Calculated properties

r2SCAN+rVV10 gives TlAlSi$_{2}$S$_{6}$ [No. 140] a volume of 25.8 Å³/atom.
r2SCAN+U gives CoF$_{4}$ [No. 148] (element: Li) a mean voltage of filling it with Li of 7.04 V and a capacity on filling it with Li of 65 mAh/g.
PBE predicts that LuCu$_{3}$ [No. 63] (no spin) has a volume of 15.8 Å³/atom.
r2SCAN predicts that V$_{3}$MoO$_{8}$ [No. 65] has a net magnetic moment of 0.42 μB/atom.
r2SCAN+rVV10 gives LiSrAgTe2 [P2/m] a calculated band gap of 2.04 eV.
r2SCAN+U gives Cs$_{2}$BiCl$_{6}$ [No. 225] a volume of 32.8 Å³/atom.
r2SCAN gives HfPtSi [No. 62] a volume of 16.0 Å³/atom. Measurements on it find a volume of 15.91 Å³/atom (diffraction).
r2SCAN+rVV10 predicts that Li$_{2}$TcCl$_{6}$ [No. 12] (remark: the magnetic order is undecided) has a net magnetic moment of 0.00 μB/atom.
r2SCAN+U gives ZnCo(SeO3)2 [P21/c] (remark: the magnetic order is undecided) a magnetisation of 0.31 T and a lead of parallel spins over the best other order of 0.0 meV per magnetic atom.
HSE06 gives Si [No. 152] a calculated least direct gap of 2.11 eV. When Si (Fd-3m) is measured, the smallest direct gap is 3.4 eV (298 K, at Γ).
r2SCAN+rVV10 predicts that K2ThCl6 [I4/m] has a calculated band gap of 5.30 eV.
PBEsol, harmonic predicts that NaCaYF$_{6}$ [No. 143] has a lowest optical phonon at Γ (negative if imaginary) by PBEsol of 76 cm⁻¹, a highest phonon at Γ without the LO shift by PBEsol of 424 cm⁻¹, a lowest phonon among the waves that double the cell (negative if imaginary) by PBEsol of 77 cm⁻¹, a most imaginary phonon (negative, or 0 if there is none) by PBEsol of 0 cm⁻¹, a top of the phonon spectrum by PBEsol of 465 cm⁻¹ and a mean phonon frequency by PBEsol of 254 cm⁻¹.
PBE gives Cu4TiS4 [R3m] a net magnetic moment of 0.00 μB/atom.
r2SCAN predicts that KCu3Te2 [P63/mmc] has a volume of 30.8 Å³/atom. As measured, KCu3Te2 (C2/m) has a volume of 23.66 Å³/atom (diffraction).
r2SCAN predicts that ScMnSi [No. 189] has a formation energy of -0.67 eV/atom.
GW (G₀W₀@r2SCAN) predicts that Na$_{2}$BeF$_{4}$ [No. 164] has a calculated band gap of 12.09 eV.
r2SCAN gives CsBaTa$_{2}$S$_{6}$ [No. 164] a density of 5.37 g/cm³, an energy above competing phases of 11 meV/atom and a cohesive energy of 5.21 eV/atom.
mBJ gives CsInTe$_{3}$ [No. 14] a calculated excess of the least direct gap over the band gap in mBJ of 0.06 eV.
r2SCAN gives Au4Al [P4/mnc] a density of 14.53 g/cm³, an energy above competing phases of 107 meV/atom, a cohesive energy of 3.56 eV/atom and a states at Fermi level of 0.34 per eV per atom. Experiment gives Au4Al (cubic, P4132) a density of 16.2 g/cm³.
r2SCAN gives Lu$_{2}$Sc$_{2}$ReNi$_{3}$ [No. 224] a volume of 17.0 Å³/atom.
PET-MAD, harmonic (on a structure that the potential relaxed and DFT didn't) predicts that BaCa(CO3)2 [P63/m] has a lowest optical phonon at Γ (negative if imaginary) by a learned potential of -50 cm⁻¹, a highest phonon at Γ without the LO shift by a learned potential of 1419 cm⁻¹, a lowest phonon among the waves that double the cell (negative if imaginary) by a learned potential of -54 cm⁻¹, a most imaginary phonon (negative, or 0 if there is none) by a learned potential of -54 cm⁻¹ and a top of the phonon spectrum by a learned potential of 1509 cm⁻¹. Experiment gives BaCa(CO3)2 (P21/m) a highest zone-centre phonon of 1511 cm⁻¹ (295 K, Raman scattering).
HSE06 predicts that Ca$_{2}$CoFeO$_{6}$ [No. 2] has a largest atomic moment of 2.92 μB, a magnetisation of 0.78 T and a lead of parallel spins over the best other order of 29 meV per magnetic atom.
the Bethe-Salpeter equation (on r2SCAN's bands, from HSE06's gap) gives NaPF$_{6}$ [No. 146] (gap: HSE06) a photon energy of the first bright exciton (counted from HSE06's gap) of 8.24 eV.
HSE06 gives K$_{2}$LiRhBr$_{6}$ [No. 164] a calculated least direct gap of 2.90 eV.
r2SCAN gives DyAuSi [No. 186] a density of Dy d states at the Fermi level of 0.76 per eV per Dy atom.
r2SCAN gives ScVSi [P-62m] a net magnetic moment of 0.00 μB/atom.
r2SCAN+rVV10 predicts that PbPtBr$_{6}$ [No. 84] has a formation energy of -0.63 eV/atom.
PBE predicts that K$_{4}$PbO$_{4}$ [No. 2] (species: O2, start: crystal) has an energy to give off O2 of 3.41 eV per molecule and a mass that the first step gives off as O2 of 3.7 %.
r2SCAN gives Na$_{5}$Ni$_{2}$Sn$_{5}$As$_{6}$ [No. 156] a lowest plasma frequency of any direction of 0.20 eV, a highest plasma frequency of any direction of 2.65 eV, a root-mean-square Fermi velocity of 4.24 10⁵ m/s, a resistivity times mean free path of 49.0 10⁻¹⁶ Ω m², a resistivity times mean free path, along the best axis of 32.8 10⁻¹⁶ Ω m² and a spin polarisation of the current, negative for the minority spin of 0.0 %.
r2SCAN gives SiB$_{4}$CO$_{6}$ [No. 186] a volume of 7.4 Å³/atom.
r2SCAN predicts that HfFe$_{2}$Ge$_{2}$ [No. 139] has a density of 9.54 g/cm³, a cohesive energy of 4.94 eV/atom and a states at Fermi level of 0.28 per eV per atom.
HSEsol predicts that PbSnS$_{2}$ [No. 166] has a volume of 24.6 Å³/atom.